Simulation summary

| Crystal | Space group | Case | Method | Result | measured |
|---|---|---|---|---|---|
| In$_{4}$Ga$_{2}$As$_{3}$Sb$_{3}$ | P3m1, No. 156 | - | DFT (r2SCAN) | lowest zone-center optical phonon frequency (negative if imaginary) 25.66 1/cm | - |
| MgLaCuP$_{2}$ | P3m1, No. 156 | - | DFT (r2SCAN) | calculated density 4.649 g/cm3; average nearest-neighbour interatomic distance 2.580 angstrom; a 4.147 angstrom; lattice parameter c 6.924 angstrom; mean distance between the lanthanum site and the 12 closest atoms 3.257 angstrom | - |
| Fe$_{3}$CoMn$_{2}$ | P4/mmm, No. 123 | - | MACE-MPA-0 (machine-learned potential) | lowest zone-center optical phonon frequency (negative if imaginary) 94.06 1/cm | - |
| Sc$_{4}$C$_{3}$ | I-43d, No. 220 | - | SCAN | calculated smallest direct gap 0.557 eV | - |
| K4GaBr5 | I4 | +3% biaxial strain in the (001) plane | DFT (r2SCAN) | E(ε) − E(0) 7.080 meV per atom; half-trace of the in-plane stress tensor (compression negative) 0.986 GPa | - |
| Ti$_{2}$VPt | P4/mmm, No. 123 | - | DFT (PBEsol) | electron-phonon resistivity at 300 K 19 uOhm cm | - |
| AuZn | P-6m2, No. 187 | - | hybrid DFT (HSE06) | calculated bandgap energy 0.0 eV | AuZn (CsCl type, Pm-3m): band gap = 0 eV (a metal, no gap) |
| CdZn$_{2}$STe$_{2}$ | C222, No. 21 | - | PET-OMAD-S (machine-learned potential) | atomic volume 24 Å³/atom | - |
| VCo2Zn | P4/mmm | +3% shear strain between [110] and [001] | hybrid DFT (HSE06) | calculated bandgap energy 0.0 eV | - |
| Ca$_{2}$Co$_{4}$B$_{4}$ON | Cmmm, No. 65 | uniaxial strain ε = +2.4% along [100] | DFT (r2SCAN) | lowest zone-center optical phonon frequency (negative if imaginary) 167.7 1/cm | - |
| BaPb$_{2}$Br$_{5}$Cl | Cm, No. 8 | - | DFT (PBEsol) | low-frequency dielectric constant 15 | - |
| CdZnSSe | R3m | - | hybrid DFT (HSE06) | calculated smallest direct gap 2.202 eV | Cd0.5Zn0.5S0.5Se0.5 (wurtzite, P63mc): band gap = 2.43 eV (film, 300 K, optical transmission) |